First-principles data

compound, space group, system, method, remark, result, experiment
3R-copper indium oxide, -, under biaxial strain of +1.6% in the (11-20) plane, PBEsol, -, length of lattice vector c 17.58 Å; crystal density 6.280 g/cm³; mean nearest-neighbour distance 1.931 Å; shortest In–neighbor distance in the first coordination shell 2.190 Å; longest In–neighbour distance in the first coordination sphere 2.217 Å; out-of-plane strain normal to (11-20) -1.570 %, "unstrained CuInO2 (3-layer polytype, R-3m): a = 3.29, c = 17.39 Å (powder)"
Fe₂Co₃Ag₃, P4mm, +2.4% axial strain in the [100] direction, PBE, -, length of lattice vector c 7.150 Å; crystal density 9.090 g/cm³; mean nearest-neighbour distance 2.528 Å; shortest Co–neighbor distance in the first coordination shell 2.389 Å; longest Co–neighbour distance in the first coordination sphere 2.797 Å; average lateral strain -0.918 %, -
V₂FeAu, P4/mmm, -, PBEsol, doubtful, length of lattice vector c 5.466 Å; mean nearest-neighbour distance 2.442 Å; longest Fe–neighbour distance in the first coordination sphere 2.733 Å, -
Ga₄AlN₅, I-4m2, under biaxial strain of +0.75% in the (100) plane, PBE, -, length of lattice vector c 22.73 Å; crystal density 5.350 g/cm³; mean nearest-neighbour distance 1.956 Å; shortest N–neighbor distance in the first coordination shell 1.916 Å; longest N–neighbour distance in the first coordination sphere 1.984 Å; out-of-plane strain normal to (100) -0.369 %, -